{"compound": "ErBiW2O9", "space_group": "Pnma", "method": "rVV10", "ΔH_f [eV/atom]": -2.52}
{"compound": "beta-Ga2Se3", "space_group": "No. 9", "method": "revTPSS", "ΔH_f [eV/atom]": -0.59, "measured": "Ga2Se3 (phase not stated): formation enthalpy -406 kJ/mol (298 K, emf cell)"}
{"compound": "ScNi", "space_group": "No. 221", "method": "r2SCAN+rVV10", "ΔH_f [eV/atom]": -0.46, "measured": "formation enthalpy -89.3 kJ/mol (give or take 0.024, by direct synthesis calorimetry)"}
{"compound": "AlB2-type MnB2", "method": "r2SCAN meta-GGA", "ΔH_f [eV/atom]": -0.34, "measured": "formation enthalpy -94.14 kJ/mol (298 K)"}
{"compound": "Rb3Ta2AsS11", "space_group": "Cc", "method": "vdW-DF3-opt2", "ΔH_f [eV/atom]": -0.91}
{"compound": "wurtzite ZnO", "method": "PBE0", "ΔH_f [eV/atom]": -1.55, "measured": "formation enthalpy -83.2 kcal/mol (wurtzite)"}
{"compound": "rock-salt MgS", "space_group": "Fm-3m", "method": "DFT (PBEsol)", "ΔH_f [eV/atom]": -1.49, "measured": "formation enthalpy -347 kJ/mol (298 K)"}
{"compound": "spinel Co3S4", "method": "vdW-DF3-opt2", "ΔH_f [eV/atom]": -0.56, "measured": "formation enthalpy -359.2 kJ/mol (298 K)"}